Calculated properties

tetragonal CsF$_2$(001) slab in I4/mmm, No. 139, 10.7 Å thick layer by DFT-PBEsol => E$_{surf}$ 0.20 J m⁻²
trigonal La$_2$Y$_3$LuO$_9$ in P3m1, No. 156, neutral Li$_{\mathrm{i}}$, calculated in a cell of 45 atoms by DFT-r2SCAN => maximum host-atom displacement 0.213 Å
Cu3V2O8 in P21/c, Mn substituting for Cu (site 1 of 2), 1 in 6 by DFT-HSE06 (remark: not the ground state) => calculated gap between the highest occupied and lowest unoccupied levels 0.000 eV, net μ$_{spin}$ per cell 8 Bohr magnetons, maximum local spin moment 3.750 Bohr magnetons
TiTaO4 in P2/c by PBEsol+DMFT => maximum PM-phase persistent d-shell moment 0.827 Bohr magnetons, maximum equal-time d-shell moment 1.324 Bohr magnetons, ratio of the quasiparticle effective mass to the band mass 3.813
tetragonal Tl$_3$GaS$_4$ in I422, No. 97 by TASK => calculated electronic band gap 0.92 eV
tetragonal BeHgGeSe$_4$ in I-4, No. 82, neutral Vac$_{\mathrm{Hg}}$, 35-atom simulation cell, with respect to the elemental phases by r²SCAN+D3(BJ)-ATM (remark: doubtful: it includes the strain energy of another functional's geometry) => defect formation enthalpy ΔH$_f$ 2.65 eV
rhombohedral Ca$_4$Pt$_4$Si$_3$Ge in R3, No. 146 by SevenNet-l3i5 (machine-learned potential) => Hill shear modulus 7.03 GPa, VRH-averaged elastic modulus E 20.47 GPa, maximum zone-centre vibrational frequency of the computational cell 416.6 cm^-1, E$_{mix}$ (ref. CaPtSi and CaPtGe, both P213) -3.221 meV per atom, Poisson's ratio (Voigt–Reuss–Hill average) 0.456, longitudinal acoustic velocity (polycrystalline average) 3.561 km/s
tetragonal Sr$_4$Bi$_2$Sb in I-42d, No. 122 by r²SCAN+SOC => mean density of states in a window of roughly ±0.4 eV centred on E$_F$ 0.597 states/eV per atom
tetragonal Ba$_2$GaAl$_4$Si$_3$ in P-4m2, No. 115 by DFT-PBEsol => mean density of states in a window of roughly ±0.4 eV centred on E$_F$ 0.374 states/eV per atom
zircon-type YAsO4 in I41/amd by DFT-PBEsol => static dielectric constant ε$_0$ 9.9
monoclinic Pd$_2$InSb in P2$_1$/c, No. 14 by SevenNet-l3i5 (machine-learned potential) => average volume per atom 20.0 Å3/atom
triclinic Cd$_3$Zn$_{13}$Au$_2$Se$_{12}$Te$_6$ in P1, No. 1, near configuration by DFT-r2SCAN (remark: doubtful: the reference from which the result counts may be unsound) => defect–defect interaction energy (negative if attractive) -0.858 eV
orthorhombic LaCoPbGeSi in Imm2, No. 44 by MACE-MPA-0 (machine-learned potential) => bulk modulus B$_0$ 72 GPa
tetragonal IrCo(001) slab in I4$_1$/amd, No. 141, 3.7 Å thick layer by DFT-HSE06 => mean density of states in a window of roughly ±0.2 eV centred on E$_F$ 0.466 states/eV per atom, near-E$_F$ spin polarization -43.76 %, maximum local spin moment 2.225 Bohr magnetons
hexagonal lead(II) oxide in P6$_3$mc, No. 186, nanosheet, N = 4 layers by HISS => calculated E$_g$ (direct) 3.055 eV, hole conductivity effective mass (directional harmonic mean) 2.784 m_0; vs measured: bulk PbO (P4/nmm): smallest direct gap 2.84 eV (300 K, optical absorption)
rhombohedral ZrTiV$_2$N$_4$ in R-3m, No. 166, P$_{\mathrm{N}}$ (next to 3 Ti and 3 Zr), with 4.17% phosphorus by DFT-r2SCAN (remark: doubtful: the cells may differ in a second way, such as a distortion that only some of them made, so their differences needn't come from the stated change) => lattice parameter a 3.053 Å, length of lattice vector c 59.24 Å, per-atom volume change ΔV/V$_0$ 3.001 %
monoclinic SrPt$_4$As$_6$ in C2/c, No. 15, Te$_{\mathrm{As}}$ (site 1 of 3), sublattice concentration 1/24 by DFT-r2SCAN => substitutional energy 0.85 eV
tetragonal mercury chromium selenide in I4$_1$/amd, No. 141, Au$_{\mathrm{Hg}}$, sublattice concentration 1/4 by PET-OMat-S (machine-learned potential) => substitutional energy 0.36 eV
Ge$_4$SSe$_3$, nanosheet by HSEsol => ionization potential 4.61 eV
Ca4S3 in R-3m by r²SCAN+D3(BJ)-ATM => mean density of states in a window of roughly ±0.2 eV centred on E$_F$ 0.173 states/eV per atom
triclinic Hf$_3$Ge in P1, No. 1 by BEEF-vdW => mean density of states in a window of roughly ±0.4 eV centred on E$_F$ 0.871 states/eV per atom
tetragonal TiCo$_8$ in I4/mmm, No. 139 by DFT-PBEsol => calculated electronic band gap 0.00 eV
monoclinic Mg$_6$SSe$_5$ in C2/m, No. 12 by N12 => calculated electronic band gap 1.97 eV
CdHg4SSe4 in Imm2 by HSE12s => calculated electronic band gap 0.31 eV